DFT results

| Compound | Symmetry | Case | Theory | Result | measured |
|---|---|---|---|---|---|
| rhombohedral CrInO3 | R3c, #161 | - | r²SCAN+U | formation energy -2.11 eV per atom | - |
| tetragonal Bi2O2Se (bismuth oxyselenide) | I4/mmm, #139 | - | HSE | cell volume per atom 18.4 Å^3/atom | volume = 18.49 Å³/atom (diffraction) |
| CsCuMnTe2 | I-4m2 | - | r²SCAN+rVV10 | D_calc 5.68 g/cm^3; ΔE vs. competing phases -11 meV atom⁻¹; cohesive energy per atom 3.43 eV per atom | - |
| cubic Pt4Th3 | I-43d, #220 | - | r²SCAN | spin polarization of the current (negative for minority spin) 0.0 %; minimum plasma energy ħω_p over all directions 3.12 eV; largest principal value of the plasma frequency tensor 3.12 eV; resistivity–mean free path product 23.7 10⁻¹⁶ Ω m²; ρλ along the best axis 23.7 10⁻¹⁶ Ω m²; resistivity–mean free path product along the least favorable axis 23.7 10⁻¹⁶ Ω m² | - |
| tetragonal IPdTe | P4_2/mmc, #131 | - | r²SCAN+rVV10 | plasma energy (minimum over polarisation directions) 1.25 eV; integrated solar absorptance A_sol of an optically flat surface 46 %; localized surface plasmon resonance quality factor −ε_1/ε_2 at 633 nm 0.00; reflectance (633 nm) 56 % | - |
| hexagonal B2Fe3Gd | P6/mmm, #191 | - | PBEsol, at 300 K with vibrations | PBEsol volume at 300 K including vibrational effects 11.00 Å^3/atom | - |
| tetragonal Hg4Pd2PrTl3 | I4/mmm, #139 | - | r²SCAN+rVV10 | cell volume per atom 24.0 Å^3/atom | - |
| cubic K2SiF6 | Fm-3m | - | r²SCAN+rVV10 | D_calc 2.93 g/cm^3; ΔE vs. competing phases 5 meV atom⁻¹; cohesive energy per atom 4.79 eV per atom | density = 2.7 g/cm³ (cubic hieratite) |
| rhombohedral Ba2La2O12W2Zn | R-3, #148 | - | r²SCAN | fractional contribution of intermode tunnelling to κ_ph at T = 300 K from the phonon Boltzmann equation in r2SCAN 21 %; ratio of the largest to the smallest principal lattice thermal conductivity at 300 K calculated with r2SCAN 1.4; smallest principal value of the lattice thermal conductivity tensor at 300 K calculated with the r²SCAN functional 1.79 W m⁻¹ K⁻¹; mode-averaged phonon linewidth normalized by frequency at 300 K with the r2SCAN meta-GGA 4.0 %; lattice contribution to the thermal conductivity at 300 K, maximized over direction (Boltzmann equation, r2SCAN functional) 2.51 W m⁻¹ K⁻¹; r2SCAN BTE mean free path Λ_50 at 50% thermal conductivity accumulation at 300 K 25.0 nm | - |
| tetragonal CaLaSi4Tc4 | P4/mmm, #123 | - | r²SCAN | D_calc 6.34 g/cm^3; ΔE vs. competing phases 25 meV atom⁻¹; cohesive energy per atom 5.53 eV per atom; total density of states (TDOS) at E_F 0.70 per eV per atom | - |
| hexagonal Be7P2Se4 | P6_3/mmc, #194 | - | HSE | calculated E_g (direct) 3.09 eV | - |
| cubic GaLiRhV | F-43m, #216 | gap: G0W0, wavelength: 589, thickness: 500 | r²SCAN+rVV10 with independent particles and G0W0's gap | independent-particle electronic dielectric constant 32.16 | - |